crystal & symmetry & system & theory & remark & result & measured \\
\hline
Ti$_3$B$_2$Si & P6$_3$/mmc, No. 194 & (0001) biaxial strain, ε = -0.8% & PBE & - & theoretical band gap 0.0 eV & - \\
ordered Sc$_{0.75}$In$_{0.25}$N & P2$_1$/m, No. 11 & - & r2SCAN & - & lattice constant a 5.556 Å; lattice constant b 3.226 Å; lattice constant c 10.66 Å; density 5.390 g/cm³; mean distance to the nearest neighbour 2.245 Å; β of the conventional cell 99.67 ° & - \\
YSc$_4$N$_5$ & R$\bar{3}$m, No. 166 & (10$\bar{1}$0) biaxial strain, ε = -1.6% & PBEsol & - & volume 11 Å³ per atom & - \\
In$_4$GaBN$_6$ & Cm, No. 8 & - & PBEsol & - & formation energy -0.2 eV per atom & - \\
ScBi$_2$AlO$_6$ & R3, No. 146 & - & PBEsol & - & theoretical band gap 1.8 eV & - \\
NbP & I4$_1$md, No. 109 & under uniaxial strain of -2% in the [001] direction & PBEsol & - & energy relative to the unstrained cell 4.766 meV/atom; uniaxial stress, positive in tension -4.523 GPa & - \\
double perovskite Ba$_2$CaTeO$_6$ & - & at p = 12 GPa & PBEsol & - & lattice constant a 8.164 Å; density 6.571 g/cm³; mean distance to the nearest neighbour 2.130 Å; shortest distance from Ca to its first shell of neighbours 2.175 Å; longest distance from Ca to its first shell of neighbours 2.175 Å; change in volume -8.076 % & Ba2CaTeO6 (cubic double perovskite (elpasolite type), Fm-3m) at ambient pressure: a = 8.354 Å (single crystal, 293 K, single-crystal X-ray diffraction); Ba2CaTeO6 (perovskite-type, Fm-3m) at ambient pressure: density 6.04 g/cm³ (X-ray density) \\
wurtzite GeC & - & - & rSCAN & doubtful: it includes the strain energy of another functional's geometry & energy relative to the Pm structure -456.4 meV/atom & - \\
MgLiSn & F$\bar{4}$3m, No. 216 & - & PET-OMat-S (machine-learned potential) & without LO-TO splitting & highest zone-center phonon 374 cm⁻¹ & - \\
LaH3 & Fm-3m & +0.5% uniaxial strain along [110] & PBE & doubtful & density of states within about 0.2 eV of the Fermi level 0.023 states/eV per atom & - \\
CdZnO2 & Pmc21 & +1.5% biaxial strain in the (010) plane & PET-OMat-S (machine-learned potential) & - & lowest optical phonon at the zone centre (negative if imaginary) 57.15 cm⁻¹ & - \\
Ba2BiNbO6 & P4/mmm & on the lattice of Sr2BiNbO6 & PBEsol & - & density of states within about 0.2 eV of the Fermi level 0.133 states/eV per atom & - \\
Pb$_2$BiVO$_6$ & P4/mmm, No. 123 & - & PBE & not the ground state & magnetic moment 0.1 μB per atom & - \\
WNbS$_2$Se$_2$ & P3m1, No. 156 & - & rSCAN & - & theoretical band gap 0.0 eV & - \\
Ag$_2$PbAsI & P3m1, No. 156 & (0001) biaxial strain, ε = +1.5% & PBE+D3 & - & volume 28 Å³ per atom & - \\
MoRh$_3$ & Pm$\bar{3}$m, No. 221 & cell parameters taken from NbRh$_3$ & r2SCAN & - & bulk modulus 255 GPa & - \\
MgBi & P$\bar{6}$m2, No. 187 & (0001) biaxial strain, ε = -2% & PET-OMAD-S (machine-learned potential) & without LO-TO splitting & highest zone-center phonon 206 cm⁻¹ & - \\
Al4Te2SeS & P3m1 & - & PBE+D3 & - & hole mass (harmonic mean over directions) 0.333 m_e & - \\
TlSbHf$_2$O$_6$ & Amm2, No. 38 & - & PBEsol & - & volume 14 Å³ per atom & - \\
ZnSnGe$_2$O$_4$ & I4mm, No. 107 & - & rev-vdW-DF2 & - & formation energy -1.3 eV per atom & - \\
tetragonal WSi$_2$ & - & - & WC & - & volume 13 Å³ per atom & volume 13.48 Å³/atom (diffraction) \\
ZnSnO$_3$ & R32, No. 155 & - & HSE06 & - & theoretical smallest direct gap 2.753 eV & ZnSnO3 (R-3): band gap 3.7 eV (powder, optical absorption) \\
ordered Mg$_{0.5}$Zn$_{0.5}$Cl$_2$ & P$\bar{4}$m2, No. 115 & under uniaxial strain of -1% in the [110] direction & PET-MAD-S 1.6+D3(BJ) (machine-learned potential) & - & energy relative to the unstrained cell 0.103 meV/atom; uniaxial stress, positive in tension -0.120 GPa & - \\
Sr2NiVO6 & P4/mmm & - & PBEsol & - & theoretical band gap 0.0 eV & - \\
Ge3Bi2Te6 & R3m & - & rev-vdW-DF2 & - & lattice constant a 4.278 Å; lattice constant c 63.89 Å; density 6.893 g/cm³; mean distance to the nearest neighbour 2.962 Å; shortest distance from Te to its first shell of neighbours 2.840 Å; longest distance from Te to its first shell of neighbours 3.275 Å & a = 4.273 Å (powder X-ray diffraction), density 7.15 g/cm³ (directly measured density) \\
ScGeSbS$_4$ & Cmme, No. 67 & - & PET-OMat-S (machine-learned potential) & - & lowest optical phonon at the zone centre (negative if imaginary) -183.6 cm⁻¹ & - \\
ZrMoS$_4$ & P$\bar{6}$m2, No. 187 & - & GFN1-xTB (tight binding) & doubtful: it relaxed to a cell whose proportions differ from the given one's by over 8% & theoretical smallest direct gap 0.807 eV & - \\
HfGeSi$_2$O$_8$ & P1, No. 1 & - & PBEsol & - & theoretical band gap 3.9 eV & - \\
TiSi & Cmmm, No. 65 & - & rSCAN & - & density of states within about 0.2 eV of the Fermi level 0.496 states/eV per atom & - \\
orthorhombic LaScO3 & Pnma & +3% uniaxial strain along [100] & MACE-MPA-0 (machine-learned potential) & - & lowest optical phonon at the zone centre (negative if imaginary) 87.09 cm⁻¹ & - \\
In$_3$P$_2$As & Cm, No. 8 & (001) biaxial strain, ε = -3% & LAK & - & theoretical smallest direct gap 1.221 eV & - \\
KLiH₂S₂ & P-4m2, No. 115 & - & PBEsol & doubtful & hole mass (harmonic mean over directions) 1.134 m_e & - \\